{"formula": "Ba2PdAuP2", "sg": "P-6m2", "xc": "DFT-HSE06", "remark": "without LO-TO splitting", "highest phonon wavenumber at q = 0 (without LO–TO splitting) [1/cm]": 240}
{"formula": "Sc3GaO", "sg": "Pm-3m", "xc": "DFT (LDA)", "K0 [GPa]": 124}
{"formula": "TaAu", "sg": "P4/nmm", "case": "4/4 superlattice", "xc": "DFT-r2SCAN", "average volume per atom [Å^3/atom]": 17.7}
{"formula": "LiSr2AgAs2", "sg": "P-6m2", "xc": "r²SCAN+D4", "average volume per atom [Å^3/atom]": 24.2}
{"formula": "In5N4P", "sg": "R3m", "case": "-2.25% axial strain along [0001] at fixed cross-section", "xc": "DFT-r2SCAN", "remark": "without LO-TO splitting", "highest phonon wavenumber at q = 0 (without LO–TO splitting) [1/cm]": 586}
{"formula": "V8NiPd", "sg": "Cmmm", "xc": "SCAN+rVV10", "remark": "doubtful: it includes the strain energy of another functional's geometry", "energy of mixing ΔE_mix (reference states: V4Pd and V4Ni, both in space group I4/mmm) [meV/atom]": 14.09}
{"formula": "TaNbAu8", "sg": "Cmmm", "xc": "SevenNet-0 (machine-learned potential)", "remark": "doubtful: it relaxed to a cell whose proportions differ from the given one's by over 8%", "highest zone-center phonon frequency of the computed cell [1/cm]": 177.8, "energy of mixing ΔE_mix (reference states: TaAu4 and NbAu4, both in space group I4/mmm) [meV/atom]": -0.849}
{"formula": "Ba3In2O6", "sg": "I4/mmm", "case": "ε_[110] = +1%, uniaxial", "xc": "r²SCAN50", "theoretical smallest direct gap [eV]": 5.713}
{"formula": "ReRhCoSi", "sg": "F-43m", "xc": "OFR2", "average DOS within approximately ±0.2 eV of the Fermi level [states/eV per atom]": 1.587, "average Fermi velocity [10⁵ m/s]": 1.944, "spin polarization ratio near the Fermi energy [%]": -32.25, "highest spin magnetic moment among all atomic sites [μB]": 1.279}
{"formula": "Mg3Hf2TiIr3Ga3", "sg": "Imm2", "xc": "MACE-MPA-0+D3(BJ) (machine-learned potential)", "transverse acoustic velocity vT in polycrystalline form [km s⁻¹]": 2.119, "ΘD (elastic) [K]": 285.1}
{"formula": "alpha-WO3", "sg": "P4/nmm", "case": "biaxial ε∥ = -1.2%, (100) plane", "xc": "DFT-HSE06", "highest zone-center phonon frequency of the computed cell [1/cm]": 1088, "E_strain [meV/atom]": 3.027, "mean in-plane stress (negative in compression) [GPa]": -2.964}
{"formula": "Ru", "xc": "LAK", "average DOS within approximately ±0.2 eV of the Fermi level [states/eV per atom]": 0.803, "average Fermi velocity [10⁵ m/s]": 6.796}
{"formula": "Ti2VCN2", "sg": "I4/mmm", "xc": "PET-OMAD-S (machine-learned potential)", "formation energy per atom [eV per atom]": -1.47}
{"formula": "Sr3S2Te", "sg": "P-3m1", "xc": "PBEsol+D3(BJ)", "conduction-band effective mass [m₀]": 0.37}
{"formula": "Ca2Cu3Si", "sg": "R-3m", "xc": "SG4", "average volume per atom [Å^3/atom]": 16.7}
{"formula": "PbSbO2I", "sg": "I4mm", "xc": "DFT-HSE06", "theoretical bandgap [eV]": 2.12, "lab value": "PbSbO2I (alloy, I4/mmm): band gap 2.48 eV (UV/Vis diffuse reflectance)"}
{"formula": "SbOF", "sg": "R-3m", "xc": "DFT-HSE06", "remark": "doubtful: two programs disagree under PBEsol", "lattice constant c [Å]": 20.98}
{"formula": "LiIn2SbTe2", "sg": "I-4m2", "case": "biaxial ε∥ = -0.75%, (110) plane", "xc": "DFT-HSE06", "theoretical smallest direct gap [eV]": 1.098, "E_strain [meV/atom]": 0.491, "mean in-plane stress (negative in compression) [GPa]": -0.311}
{"formula": "V2W2CN", "sg": "I-4m2", "xc": "DFT-r2SCAN", "average volume per atom [Å^3/atom]": 11.3}
{"formula": "PbCd2SeS2", "sg": "Cm", "xc": "PET-OMAD-S (machine-learned potential)", "formation energy per atom [eV per atom]": -0.49}
{"formula": "NiAs-type TiS", "xc": "DFT-HSE06", "formation energy per atom [eV per atom]": -1.55, "lab value": "formation enthalpy -65 kcal/mol (298 K)"}
{"formula": "SrAuSn", "sg": "P4/nmm", "xc": "SevenNet-l3i5 (machine-learned potential)", "shear modulus (VRH average) [GPa]": 11.21, "Hill-averaged Young's modulus [GPa]": 30.43, "elastic stiffness coefficient c11 [GPa]": 54.70, "elastic stiffness coefficient c12 [GPa]": 15.88, "elastic stiffness coefficient c13 [GPa]": 30.95, "elastic stiffness coefficient c33 [GPa]": 60.23}
{"formula": "ZrTiSnS6", "sg": "P3m1", "xc": "PBEsol+DMFT", "theoretical bandgap [eV]": 0.68}
{"formula": "Zr3Te2S2Se2", "sg": "Cm", "xc": "rVV10", "remark": "doubtful: the cell and its end members may not have kept one structure", "energy of mixing ΔE_mix (reference states: Zr3S4Se2 and Zr3Te4Se2, both in space group Cm) [meV/atom]": 9.177}